Formula & Space group & System & Theory & Computed bandgap [eV] & measured \\
\hline
CSi5 & R32 & +0.5% biaxial strain in the (0001) plane & HSE06 & 0.77 & - \\
LuNi4Ga2Al & R-3m & +1% biaxial strain in the (10-10) plane & r2SCAN & 0.00 & - \\
Pb6Cd4Se4TeS5 & Pm & ε_[100] = -4.5%, uniaxial & TPSS & 0.59 & - \\
CuBiTe & C2/c & using the AuBiTe cell parameters & BEEF-vdW & 0.00 & - \\
K2SrZn2Se3S & P-1 & - & r²SCANh & 2.89 & - \\
ZrPt2Se3Te3 & P3m1 & - & r²SCAN+D3(BJ) & 0.00 & - \\
K4Li2AlGaP4 & I222 & - & MS2 & 2.05 & - \\
NaLaZr2O6 & R3 & ε_[1-100] = -2.25%, uniaxial & HSE06 & 5.52 & - \\
CoRhCl6 & R-3 & under an applied pressure of 12 GPa & HSE06 & 1.70 & - \\
CdSn2Se2Te & I4/mmm & - & HSE12s & 0.00 & - \\
PbSiGe2 & Pmm2 & (001) in-plane biaxial strain of +0.75% & r2SCAN & 0.00 & - \\
Ba3SrPd4Te4 & C2 & (010) in-plane biaxial strain of -0.75% & revM11 & 5.21 & - \\
Ti2ZrSnS8 & P2/m & - & HSE06 & 0.93 & - \\
CFN & I4mm & - & r²SCAN+rVV10 & 6.35 & - \\
ScSeCl & Pmmn & - & HSE06+D3 & 2.36 & - \\
CdP2 & Pna21 & - & r2SCAN & 1.63 & CdP2 (P43212): band gap = 2.06 eV (single crystal, 300 K) \\